Calculated properties

formula & symmetry & system & experiment & functional & ΔE$_f$ [eV per atom] \\
\hline
LaSiBr & P-3m1 & - & - & r²SCAN+D4 & -1.50 \\
Ca15PdS16 & I4/mmm & no spin & - & r²SCAN & -2.27 \\
CaCo$_2$Si$_2$ & I4/mmm, no. 139 & - & - & r²SCAN+rVV10 & -0.56 \\
MgCu26 & Fm-3m & - & - & r²SCAN & 0.00 \\
Zr$_2$ON$_2$ & C2/m, no. 12 & - & - & r²SCAN & -2.35 \\
LiSc2Tc & Fm-3m & - & - & r²SCAN & -0.08 \\
La$_2$SnTe & P4/mmm, no. 123 & - & - & r²SCAN+rVV10 & -1.43 \\
Tl3BO3 & P63/m & - & - & r²SCAN & -1.45 \\
Zn16SbS15 & I-43m & - & - & r²SCAN & -0.87 \\
Heusler Cu2HfAl & Fm-3m & - & - & r²SCAN+rVV10 & -0.36 \\
hexagonal TiB$_2$ & - & - & formation enthalpy = -323.9 kJ/mol & r²SCAN+rVV10 & -1.14 \\
ScAu$_4$ & I4/m, no. 87 & - & formation enthalpy = -286.5 kJ/mol (high-temperature direct synthesis calorimetry) & r²SCAN & -0.58 \\